DFT results

ZrTa2TiO8 (space group P2/m), at 7.5 GPa | r²SCAN | length of lattice vector a: 4.752 Å | b-axis lattice constant: 3.088 Å | lattice parameter c: 9.425 Å | calculated density: 7.550 g/cm3 | mean distance to the closest neighbouring atom: 1.996 Å | ⟨d⟩ from the Zr site to its 6 NNs: 2.073 Å
In3AlSbP2As (space group Ima2), +2% biaxial strain in the (001) plane | HSE | length of lattice vector a: 8.636 Å | b-axis lattice constant: 8.687 Å | lattice parameter c: 11.76 Å | calculated density: 4.742 g/cm3 | mean distance to the closest neighbouring atom: 2.560 Å | shortest Al–neighbor distance in the first coordination shell: 2.456 Å
wadsleyite (dimagnesium silicate) (space group #74), at 5 GPa | r²SCAN | length of lattice vector a: 5.649 Å | b-axis lattice constant: 11.34 Å | lattice parameter c: 8.141 Å | calculated density: 3.584 g/cm3 | mean distance to the closest neighbouring atom: 1.769 Å | shortest O–neighbor distance in the first coordination shell: 1.629 Å; vs observed: Mg2SiO4 (Imma): a = 5.689, b = 11.483, c = 8.253 Å (diffraction, on the paper's own axes); Mg2SiO4 (β, Imma) at ambient pressure: density = 3.47 g/cm³ (298 K)
tetragonal PbGa2 (space group #139) | r²SCAN (remark: doubtful: the k-mesh, or the interpolation on it, may be too coarse) | length of lattice vector a: 3.500 Å | lattice parameter c: 11.22 Å